DFT results

compound & symmetry & theory & volume per atom [Å^3/atom] & lab value \\
\hline
VF₄ & I4₁md, tetragonal & r2SCAN+U+rVV10 & 12.0 & VF4 (P21/c): volume 12.83 Å³/atom (diffraction) \\
BaIr₂Ge₂ & I4/mmm, tetragonal & PBE & 21.5 & - \\
V₃Ga₂ & P4/mbm, tetragonal & PBE & 14.3 & - \\
PbSe & P6₃/m, hexagonal & PBE & 36.7 & PbSe (Fm-3m): volume 28.45 Å³/atom (120 K, diffraction) \\
antiperovskite Ca3BiN & Pm-3m & r2SCAN+rVV10 & 23.1 & volume 23.36 Å³/atom (diffraction) \\
LiSbO₃ & Fddd, orthorhombic & PBE & 12.4 & LiSbO3 (Pnna): volume 10.78 Å³/atom (diffraction) \\
Sr₇V₂O₁₁ & I4/mmm, tetragonal & r2SCAN+U & 14.5 & - \\
LaNiPt₄ & P6/mmm, hexagonal & r2SCAN & 17.8 & - \\